{"compound": "Al₄PAsSb₂", "space_group": "R3m, #160", "method": "PET-MAD-S 1.6 (machine-learned potential)", "bulk modulus [GPa]": 61}
{"compound": "SrMnGe", "space_group": "P4/nmm", "system": "+1% uniaxial strain along [001]", "method": "AM05", "density of states within about 0.2 eV of the Fermi level [states/eV per atom]": 0.644, "spin polarisation near the Fermi level [%]": -33.98, "largest spin moment on one atom [μB]": 2.249, "observed": "unstrained SrMnGe (P4/nmm): ordered moment 3.29 μB (powder, for Mn, neutron diffraction)"}